LiCrGe2O6 (space group P21/c) by rev-vdW-DF2 -> mean atomic volume 10.9 A^3/atom; vs expt.: volume = 10.79 Å³/atom (295 K, diffraction)